Simulation summary

With r²SCAN, we obtain for NbPdSi (niobium palladium silicide) (Pnma) a volume per atom of 15.1 Å³ per atom.
Calculations on mercury thioindate (Fd3̄m) with HSE06 yield a calculated Eg^dir of 1.70 eV. Experiment gives it a smallest direct gap of 1.75 eV (optical reflection).
Calculations on Zn₈PdSc₁₅O₃₂ (zinc palladium scandium oxide) (C2/m) with r²SCAN yield a calculated energy gap of 0.96 eV.
With r²SCAN+rVV10, we obtain for In4GeSe4 (Pa-3) a rigidity modulus of 17 GPa and a tensile modulus of 43 GPa.
With HSEsol, we obtain for CsAuSnSe3 (C2/m) a volume per atom of 33.6 Å³ per atom.
With HSE06, we obtain for Sr₃Ga₂O₆ (strontium gallium oxide) (I4/mmm) a calculated Eg^dir of 3.60 eV and a calculated band gap with SOC of 2.89 eV.
With r²SCAN, we obtain for the (100) face of antiperovskite Eu₃PbO (remark: on the Eu2O side of (100), N next to Eu, H to Eu and O) an energy barrier for NH₃ dissociation from the molecularly adsorbed state (r²SCAN) of 0.72 eV, a r2SCAN activation energy for NH₃ dissociation from the gas phase of 0.16 eV and a NH₃ dissociation TS energy (r2SCAN) of 0.162 eV.
With r²SCAN+rVV10, we obtain for Mg₂ZnTe₃ (magnesium zinc telluride) (Cc) an incompressibility of 43 GPa.
Calculations on BiCuS (bismuth copper sulfide) (Pnma) with r²SCAN+rVV10 yield a ρ of 7.21 g/cm³, an energy relative to the most stable decomposition products of 94 meV atom⁻¹, a cohesive energy Ec of 3.41 eV per atom and a density of states at the Fermi level of 0.04 per eV per atom.
With r²SCAN, we obtain for Zr₅AlSb₃ (zirconium aluminum antimonide) (P6₃/mcm) a formation enthalpy of -0.80 eV per atom.
Calculations on antimony oxysulfide (P4/nmm) with r²SCAN+rVV10 yield a calculated energy gap of 0.32 eV.
Calculations on B1 Ca3 O3 Sb1 (P6₃/mmc) with r²SCAN yield an electronic part of the relative permittivity (εel) of 4.99, a lowest zone-centre optical mode frequency of 75 cm^-1 and a highest optical phonon frequency for q → 0 including the nonanalytic term of 1313 cm^-1.
Calculations on the (102) surface of TiIr3Al2 (P4/mmm) with r²SCAN yield a workfunction of 4.19 eV.
With PET-MAD, on structures that it relaxed and DFT didn't, we obtain for the (010) surface of MAB phase Mn2AlB2 (Cmmm) (remark: on (010), next to Mn) an activation energy for dissociative chemisorption of CH₄(g) (ML potential energies and geometries) of 0.175 eV, a CH₄ dissociation barrier from the adsorbed state, with energies and relaxed structures from a machine-learned interatomic potential of 0.63 eV, an ETS for CH₄ dissociation (relaxed and evaluated with an ML potential) of 0.18 eV and a dissociative adsorption energy of CH₄ with fragments on neighboring sites, relaxed and evaluated with a machine-learned potential of -0.27 eV.
Calculations on the (001) face of La₃Nb₂N₆ (lanthanum niobium nitride) (I4/mmm) with the study of adsorption in HSE06 (starting from r²SCAN's structures) yield a HSE06 adsorption energy of Cl of -2.62 eV.
With r²SCAN+rVV10, we obtain for ScTaC₂ (scandium tantalum carbide) (R3̄m) a formation enthalpy of -0.86 eV per atom.
With HSE06+D3, we obtain for Ag2Al2Se3S (C2) a formation enthalpy of -0.75 eV per atom.
Calculations on Al1 Ca3 Fe1 O12 Si3 (Ia3̄) with r²SCAN+U yield a rigidity modulus of 98 GPa and a tensile modulus of 244 GPa.
Calculations on Au₅ZnGa intermetallic (Cmcm) with r²SCAN yield a volume per atom of 17.3 Å³ per atom.
Calculations on the (111) face of Sc₃ZrO (scandium zirconium oxide) (P4/mmm) with r²SCAN yield a workfunction of 3.78 eV.
Calculations on Sr₃Ir intermetallic (Cmcm) with optB86b-vdW yield a formation enthalpy of -0.19 eV per atom.
With a hydrogen-like model (on r²SCAN+rVV10's band mass), we obtain for interstitial B in Ge2TeSe (Pm) (remark: a hydrogen-like estimate) a depth of the donor charge transition level from the CBM of 0.00 eV and a deepest defect level measured from the nearest band edge of 0.00 eV.
With r²SCAN+U (on a learned potential's structures, which DFT didn't relax again where its forces were small, with any size correction from that potential's own relaxations), we obtain for Ca3WO6 (P21/c) an Em(V_O) along the lowest-barrier path of 1.10 eV.
With r²SCAN+U+rVV10, we obtain for PdSn₃O₈ (palladium tin oxide) (R3̄m) a calculated Eg^dir of 2.02 eV.